First-principles data

At the PBEsol level, SnS in Pnma shows a lattice parameter a of 11.14 angstrom, a b-axis lattice constant of 3.989 angstrom, a length of lattice vector c of 4.228 angstrom, a calculated density of 5.332 g cm⁻³, a mean distance to the closest neighbouring atom of 2.625 angstrom and a shortest bond length from Sn to its first coordination sphere of 2.625 angstrom. As measured, SnS (Pnma) has a = 11.201, b = 3.988, c = 4.332 Å (powder XRD, on the paper's own axes) and a density of 5.22 g/cm³ (orthorhombic, 298 K). At the CHGNet 0.3.0 (machine-learned potential) level, hexagonal NiIn2SnO6 in #187 shows an atomic volume of 13.1 Å³ per atom. According to PBE, hexagonal LiC in #194 (remark: doubtful: it includes the strain energy of another functional's geometry) has a structural energy difference relative to the Immm form of 2080 meV per atom. At the PBE level, Ba2Mn2Sb2O in P63/mmc (-1.5% uniaxial strain along [0001]) shows an atomic volume of 27.7 Å³ per atom. Measurements on unstrained Ba2Mn2Sb2O (P63/mmc) find a volume of 27.50 Å³/atom (diffraction).